{"compound": "zinc-blende InAs", "space_group": "F-43m", "expt.": "volume 27.79 Å³/atom (diffraction)", "method": "PET-OMat-S (machine-learned potential)", "V/N [Å³/atom]": 30}
{"compound": "In2Ga3P5", "space_group": "C2", "method": "PET-MAD-S 1.6+D3(BJ) (machine-learned potential)", "remark": "without LO-TO splitting", "highest optical phonon frequency at Γ [1/cm]": 372}
{"compound": "AgZnF3", "space_group": "Cmcm", "system": "at 16 GPa", "method": "GLLB-SC", "calculated min. direct gap [eV]": 3.783}
{"compound": "tetragonal PbTiO3", "space_group": "P4mm", "system": "+0.5% biaxial strain in the (001) plane", "method": "PBE", "strain energy [meV per atom]": 0.360, "mean in-plane stress σ∥ (positive = tensile) [GPa]": 0.759}
{"compound": "RhCu", "space_group": "R-3m", "method": "MACE-MPA-0 (machine-learned potential)", "formation energy [eV/atom]": 0.1}
{"compound": "Ge₂ScGaTe₅", "space_group": "P3m1", "method": "LDA", "V/N [Å³/atom]": 26}
{"compound": "tetragonal Nb₅Ge₃", "system": "-2% isotropic strain within the (001) plane", "method": "r2SCAN", "V/N [Å³/atom]": 16}
{"compound": "ordered Cd₀.₅Mg₀.₅S₀.₇₅Se₀.₂₅", "space_group": "Pmm2", "method": "LDA", "directionally averaged hole effective mass (harmonic mean) [m_e]": 0.451}